compound	symmetry	case	method	remark	result	measured
MgSiN2	Cm	-	HSE06 hybrid DFT	-	theoretical bandgap 3.78 eV	MgSiN2 (wurtzite-type superstructure, orthorhombic, Pna21): band gap 5.6 eV (powder, X-ray absorption and emission spectroscopy)
CaScCu2Pb2	P-3m1, no. 164	(0001) in-plane biaxial strain of +1%	HSE06 hybrid DFT	without LO-TO splitting	top zone-centre optical mode 212 1/cm	-